{"formula": "Ni₃PtSi₂", "sg": "P3̄m1, No. 164", "xc": "DFT (r2SCAN)", "density of states N(E) averaged over approximately E_F ± 0.2 eV [states/eV per atom]": 0.525}
{"formula": "Cu₂InO₄Sc", "sg": "P3̄m1, No. 164", "case": "(112̄0) in-plane biaxial strain of +1.5%", "xc": "DFT-PBE", "effective mass of electrons [m₀]": 0.47}
{"formula": "Ge₃Si₁₁", "sg": "R3m, No. 160", "case": "+1% [0001] uniaxial strain, lateral dimensions fixed", "xc": "GFN1-xTB (tight binding)", "effective mass of electrons [m₀]": 0.37}
{"formula": "Hf₂O₈SiZr", "sg": "I4̄m2, No. 119", "case": "(001) in-plane biaxial strain of -1.5%", "xc": "DFT-PBEsol", "length of lattice vector a [Å]": 6.622, "lattice parameter c [Å]": 6.449, "density [g/cc]": 7.096, "avg. NN distance r_NN [Å]": 1.833, "shortest bond length from O to its first coordination sphere [Å]": 1.653, "out-of-plane strain ε_⊥ for the (001) orientation [%]": 1.046}
{"formula": "Ba₂HfO₆Zr", "sg": "Fm3̄m, No. 225", "case": "(001) in-plane biaxial strain of -1%", "xc": "DFT-PBEsol", "strain energy per atom [meV atom⁻¹]": 3.759, "half-trace of the in-plane stress tensor (compression negative) [GPa]": -3.982}
{"formula": "Al₃As₂P", "sg": "I4̄m2, No. 119", "xc": "SevenNet-l3i5 (machine-learned potential)", "formation energy from the elements [eV per atom]": -0.55}
{"formula": "Cd8S7Se", "sg": "P3m1", "xc": "DFT (LDA)", "effective mass of electrons [m₀]": 0.09}
{"formula": "C₂SiTi", "sg": "R3m, No. 160", "xc": "MACE-MPA-0 (machine-learned potential)", "bulk modulus B [GPa]": 158}
{"formula": "Ba₂BiO₆Ta", "sg": "Pmm2, No. 25", "xc": "DFT-PBE", "length of lattice vector a [Å]": 4.079, "lattice parameter b [Å]": 8.046, "lattice parameter c [Å]": 5.571, "density [g/cc]": 6.907, "avg. NN distance r_NN [Å]": 2.137, "shortest bond length from Bi to its first coordination sphere [Å]": 2.200}
{"formula": "L12 GeNi₃", "xc": "DFT (LDA)", "mean atomic volume [Å³ per atom]": 10.6}
{"formula": "HfN₂Ta", "sg": "P6̄m2, No. 187", "case": "[0001] axis strained uniaxially by +1%", "xc": "DFT-PBEsol", "lowest zone-centre optic mode frequency (negative when imaginary) [1/cm]": 114.6}
{"formula": "C₅HfN₈", "sg": "I4̄, No. 82", "xc": "DFT-PBEsol", "density [g/cc]": 4.663, "avg. NN distance r_NN [Å]": 1.394, "length of lattice vector a [Å]": 6.745, "lattice parameter c [Å]": 5.489, "average distance from the Hf site to its 4 nearest neighbors [Å]": 2.067}
{"formula": "AuC₂N₂Rb", "sg": "R3̄, No. 148", "case": "(0001) in-plane biaxial strain of +0.8%", "xc": "HSE06@PBE", "theoretical energy gap [eV]": 4.30}
{"formula": "Si3Ge5", "sg": "Cm", "case": "+1.5% biaxial strain in the (001) plane, other dimensions held", "xc": "DFT (LDA)", "strain energy per atom [meV atom⁻¹]": 5.768, "half-trace of the in-plane stress tensor (compression negative) [GPa]": 2.852}
{"formula": "CaZrFe4", "sg": "F-43m", "xc": "MACE-MPA-0 (machine-learned potential)", "remark": "without LO-TO splitting", "top zone-centre optical mode [1/cm]": 232}
{"formula": "brunogeierite (Fe₂GeO₄)", "case": "(110) in-plane biaxial strain of +2.4%", "xc": "PW91", "magnetic moment per atom [μB/atom]": 1.14}
{"formula": "CoPd", "sg": "P6̄m2, No. 187", "xc": "MEAM (force field)", "mean atomic volume [Å³ per atom]": 13.2}
{"formula": "CdPbTe₂", "sg": "Fd3̄m, No. 227", "xc": "PET-MAD-S 1.6 (machine-learned potential)", "formation energy from the elements [eV per atom]": -0.47}
{"formula": "Si₃Sn", "sg": "R3m, No. 160", "case": "[112̄0] axis strained uniaxially by +0.5%", "xc": "DFT-PBEsol", "mean transverse strain ε_trans [%]": -0.113}
{"formula": "In2GaAlSb4", "sg": "Pmm2", "case": "+1% biaxial strain in the (001) plane", "xc": "DFT-PBEsol", "strain energy per atom [meV atom⁻¹]": 1.243, "half-trace of the in-plane stress tensor (compression negative) [GPa]": 0.641}
{"formula": "δ-MoN", "sg": "P6₃mc, No. 186", "case": "+3% [0001] uniaxial strain, lateral dimensions fixed", "xc": "DFT-PBE", "density of states N(E) averaged over approximately E_F ± 0.4 eV [states/eV per atom]": 0.442}
{"formula": "GaP", "sg": "F-43m", "case": "on the lattice of InP", "xc": "DFT (r2SCAN)", "bulk modulus B [GPa]": 22, "experimental value": "unstrained GaP (zincblende, F-43m): bulk modulus = 88.7 GPa"}
{"formula": "MgP₂S₆Zr", "case": "sheet, at the lattice parameters of MgP₂TiS₆", "xc": "DFT-PBEsol", "remark": "doubtful: the cells may be in different spin or electronic states, so their differences needn't come from the stated change", "work function φ [eV]": 4.24}
{"formula": "AlCu₃Pt", "sg": "R3m, No. 160", "xc": "DFT-PBE", "mean atomic volume [Å³ per atom]": 13.5}
{"formula": "Ca₂O₆SnTi", "sg": "P4/mmm, No. 123", "xc": "vdW-DF-cx", "remark": "doubtful: it includes the strain energy of another functional's geometry", "formation energy from the elements [eV per atom]": -2.89}
{"formula": "C₃Mo₂W", "sg": "P6̄m2, No. 187", "xc": "DFT-PBEsol", "density of states N(E) averaged over approximately E_F ± 0.2 eV [states/eV per atom]": 0.192, "Voigt–Reuss–Hill shear modulus [GPa]": 267.8, "Hill-averaged Young's modulus [GPa]": 652.0, "elastic modulus C11 [GPa]": 676.8, "elastic modulus C12 [GPa]": 235.6, "elastic modulus C13 [GPa]": 183.3}
{"formula": "Se", "sg": "P3₁21, No. 152", "case": "(0001) in-plane biaxial strain of -1.5%", "xc": "DFT (LDA)", "strain energy per atom [meV atom⁻¹]": 2.331, "half-trace of the in-plane stress tensor (compression negative) [GPa]": -0.778}
{"formula": "Ga5AlN6", "sg": "R3", "xc": "GFN1-xTB (tight binding)", "lowest zone-centre optic mode frequency (negative when imaginary) [1/cm]": 99.22}
{"formula": "AlFePdRh", "sg": "Pmmm, No. 47", "xc": "MACE-MPA-0 (machine-learned potential)", "remark": "not the ground state", "mean atomic volume [Å³ per atom]": 14.0}
{"formula": "AlGa₂In₃P₆", "sg": "C2, No. 5", "xc": "PET-OMat-S (machine-learned potential)", "mean atomic volume [Å³ per atom]": 23.5}
{"formula": "GaO₄TlZn", "sg": "R3m, No. 160", "xc": "DFT-PBEsol", "mean atomic volume [Å³ per atom]": 12.3}
{"formula": "chalcopyrite As₂MgSi", "sg": "I4̄2d, No. 122", "xc": "HSE06@PBE", "theoretical energy gap [eV]": 1.80, "experimental value": "optical gap = 1.83 eV (at an unstated temperature)"}